DFT results

Li2AgP [P63/mmc] by PET-OMat-S (machine-learned potential) -> elastic constant C44 22.00 GPa
BiTeI [P3m1], two-dimensional (2D) nanosheet, 2 layers by r2SCAN+D3(BJ) -> electron effective mass 0.30 electron masses
InBr3 [C2/m] by r2SCAN+D3(BJ) -> lattice constant a 6.751 Å, lattice constant b 11.68 Å, lattice constant c 6.718 Å, density 4.703 g/cm³, mean distance to the nearest neighbour 2.692 Å, β of the conventional cell 109.1 °; vs observed: a = 6.646, b = 11.641, c = 6.633 Å (diffraction, on the paper's own axes), density = 4.75 g/cm³
WGeSi [P4/mmm] by SCAN (remark: doubtful: it includes the strain energy of another functional's geometry) -> formation energy -0.08 eV per atom
NbCoCu [Imma] by MACE-MPA-0 (machine-learned potential) -> bulk modulus 206 GPa
ScAlCO [R-3m], nitrogen dopant on a carbon site, 1 in 8 by PET-OMAD-S (machine-learned potential) -> substitution energy -2.39 eV
NbSi3C4 [R3m], (11-20) surface, 4.7 Å film by DFT-PBEsol -> density of states within about 0.2 eV of the Fermi level 0.230 states/eV per atom
ZnGeAs2(11-20) surface [R3m], 6.0 Å film by DFT-PBE -> density of states within about 0.2 eV of the Fermi level 0.391 states/eV per atom
CdSnI3Br [Cm], two-dimensional (2D) nanosheet, 1 layer by DFT (LDA) (remark: doubtful) -> electron affinity 4.35 eV
Cu2Al3, (010) thin film, about 9 Å thick ({331} on the underlying cubic axes), with Mg for the outermost Al by optB88-vdW -> density of states within about 0.2 eV of the Fermi level 0.396 states/eV per atom
B11 TiAg [P4/nmm], (100) surface, 7.3 Å film by SevenNet-0 (machine-learned potential) -> surface energy 1.43 J/m²
breithauptite (NiSb) [P63/mmc] by DFT (r2SCAN) -> volume 17.1 Å³ per atom; vs observed: volume = 17.22 Å³/atom (diffraction)
InGaN2 [P3m1], neutral nitrogen vacancy (site 3 of 6), 36-atom cell, from the pure elements by DFT-PBEsol -> formation energy 3.28 eV
Ge4S2SeTe [Pm], neutral Ge vacancy (site 1 of 4), 32-atom cell, from the pure elements by r2SCAN+rVV10 (remark: doubtful: it includes the strain energy of another functional's geometry) -> formation energy 1.12 eV
Sc5InN6 [C2/m] by DFT-PBEsol -> volume 11.4 Å³ per atom
PtSSe [P-3m1] by LAK -> density of states within about 0.4 eV of the Fermi level 0.111 states/eV per atom